Al2ScInN4 (R3m, no. 160) was studied in PET-OMAD-S (machine-learned potential), where its shear modulus (Hill average) equals 132.7 GPa, its Young's modulus (Hill average) equals 331.5 GPa, its elastic constant C11 equals 427.3 GPa, its elastic constant C12 equals 151.3 GPa, its elastic constant C13 equals 86.04 GPa and its elastic constant C33 equals 480.5 GPa.
Sc2InAl2N5 (R-3m, no. 166) (-1% uniaxial strain along [0001]) was studied in PBEsol, where its lattice constant a equals 3.095 Å, its lattice constant c equals 37.18 Å, its density equals 5.310 g/cm³, its mean distance to the nearest neighbour equals 2.153 Å, its shortest distance from Sc to its first shell of neighbours equals 2.184 Å and its longest distance from Sc to its first shell of neighbours equals 2.208 Å.
Within PBEsol, SnGe (Imm2, no. 44) (+2.4% biaxial strain in the (100) plane, other dimensions held) is found to have a density of states within about 0.2 eV of the Fermi level of 0.129 states/eV per atom, an energy relative to the unstrained cell of 10.90 meV/atom and a mean in-plane stress, positive in tension of 2.504 GPa.
ZrWGe2Si2 (C2) was studied in r2SCAN, where its formation energy equals -0.2 eV/atom.
Within PBEsol, HfTi3Si4 (Pm, no. 6) (Pm order with 40% unlike pairs) is found to have a density of states within about 0.4 eV of the Fermi level of 0.377 states/eV per atom and an energy relative to the Pm order with 30% unlike pairs of 4.054 meV/atom.
Within PBEsol, W3MoSi8 (C2/m, no. 12) (at 10 GPa) is found to have a lattice constant a of 12.23 Å, a lattice constant b of 3.158 Å, a lattice constant c of 8.359 Å, a density of 9.383 g/cm³, a mean distance to the nearest neighbour of 2.572 Å and a shortest distance from W to its first shell of neighbours of 2.576 Å.
Within PET-MAD-S 1.6 (machine-learned potential), Si7C (P3m1, no. 156) (-0.8% uniaxial strain along [11-20]) is found to have an energy relative to the unstrained cell of 0.517 meV/atom and a uniaxial stress, positive in tension of -1.199 GPa.
c-BP (+1.5% biaxial strain in the (001) plane) was studied in PBEsol (remark: without LO-TO splitting), where its highest zone-center phonon frequency equals 793 cm-1. Experimentally, unstrained BP (zinc blende, F-43m) has a highest zone-centre phonon of 794 cm⁻¹ (300 K, Raman scattering).
Hg4MgSeTe4 (R3m, no. 160) was studied in PET-OMAD-S (machine-learned potential), where its formation energy equals -0.3 eV/atom.
Within vdW-DF-cx, CoZnO2 (P-6m2) is found to have a formation energy of -1.1 eV/atom.
PbMgSeTe (P3m1) was studied in PBEsol, where its mean electron effective mass equals 0.40 m_e.
Within r2SCAN, rutile TiO2 is found to have a calculated band gap of 2.2 eV. In the lab, it shows a band gap of 3.1 eV (rutile).
Ba4MoCr3O12 (I4/mmm) was studied in r2SCAN, where its largest spin moment on one atom equals 2.710 μB.
WCrO6 (Cmm2, no. 35) (on the lattice of WMoO6) was studied in mBJ (remark: doubtful), where its calculated band gap equals 1.3 eV.
Within PBEsol, cubic double perovskite Ba2CaOsO6 (+2.25% biaxial strain in the (111) plane, other dimensions held) (remark: doubtful) is found to have a shortest distance from Os to its first shell of neighbours of 1.939 Å and a longest distance from Os to its first shell of neighbours of 1.939 Å.
Within HSE06@PBE, an isolated sheet of In2GaTe3 (on the lattice of In2GaSe3) is found to have a calculated smallest direct gap of 1.928 eV.
CaTeO4 (Cmcm, no. 63) was studied in r2SCAN (remark: without LO-TO splitting), where its highest zone-center phonon frequency equals 843 cm-1.
Ta2Nb2CN3 (P3m1, no. 156) was studied in PBE, where its lattice constant a equals 3.006 Å, its lattice constant c equals 11.09 Å, its density equals 11.51 g/cm³, its mean distance to the nearest neighbour equals 2.202 Å, its shortest distance from Ta to its first shell of neighbours equals 2.192 Å and its longest distance from Ta to its first shell of neighbours equals 2.258 Å.
Within RPBE, ZrMoN2 (P-6m2, no. 187) is found to have a density of states within about 0.2 eV of the Fermi level of 0.412 states/eV per atom and a mean Fermi velocity of 4.383 10⁵ m/s.
Ag5InSnSb (Pmm2, no. 25) (-1.5% biaxial strain in the (001) plane) was studied in LDA, where its calculated band gap equals 0.0 eV.
GeSi3 (P2/m) was studied in LDA, where its formation energy equals 0.0 eV/atom.
Within PBE, ferroelectric LiNbO3 (R3c) (+6.75% shear strain between [1-100] and [0001]) is found to have a mean distance to the nearest neighbour of 1.903 Å, a shortest distance from O to its first shell of neighbours of 1.847 Å and a longest distance from O to its first shell of neighbours of 2.298 Å.
Within r2SCAN+rVV10, CdSn2ZnO4 (Pmm2, no. 25) (at 6 GPa) is found to have a density of states within about 0.2 eV of the Fermi level of 0.106 states/eV per atom.
Within HSE06, InTe (P6_3/mmc, no. 194) is found to have a calculated band gap of 0.7 eV. Experiment gives InTe (P63/mmc) a band gap of 2.1 eV (film, 1 layer, scanning tunnelling spectroscopy).
Within revPBE, AlNbO4 (P-4m2, no. 115) (on the lattice of GaNbO4) is found to have a calculated smallest direct gap of 2.216 eV.
Within LDA, InGaO3 (R32, no. 155) (remark: doubtful) is found to have a hole mass (harmonic mean over directions) of 2.354 m_e.
Pb2TeS (P4/mmm, no. 123) was studied in r2SCAN, where its shear modulus (Hill average) equals 28.04 GPa, its Young's modulus (Hill average) equals 70.45 GPa, its elastic constant C11 equals 85.22 GPa, its elastic constant C12 equals 49.02 GPa and its elastic constant C13 equals 10.51 GPa.
cubic InP (F-43m, no. 216) (+2% biaxial strain in the (001) plane) was studied in PET-OMat-S+D3(BJ) (machine-learned potential) (remark: without LO-TO splitting), where its highest zone-center phonon frequency equals 292 cm-1. In experiments on unstrained InP (zincblende, F-43m), the highest zone-centre phonon is 308.2 cm⁻¹ (4.2 K, quoted from earlier work).
Within r2SCAN, NaFeF3 (Cmcm) (spins alternating (001) planes) (remark: doubtful: it includes the strain energy of another functional's geometry) is found to have an energy relative to the ferromagnetic start of -17.74 meV per Fe atom.
Within PBEsol, Ni2GeSi (Pmc2_1, no. 26) (-0.5% uniaxial strain along [010]) is found to have a density of states within about 0.2 eV of the Fermi level of 0.272 states/eV per atom, an energy relative to the unstrained cell of 0.131 meV/atom and a uniaxial stress, positive in tension of -0.602 GPa.
Within HSE06, ceria (CeO2) (+2% uniaxial strain along [110], other dimensions held) is found to have a calculated band gap of 3.3 eV. Experimentally, unstrained CeO2 (Fm-3m) has a band gap of 3.2 eV (approximate value).
Within SevenNet-0+D3(BJ) (machine-learned potential), Be5ZnO6 (Cm, no. 8) is found to have a shear modulus (Hill average) of 106.8 GPa and a Young's modulus (Hill average) of 271.2 GPa.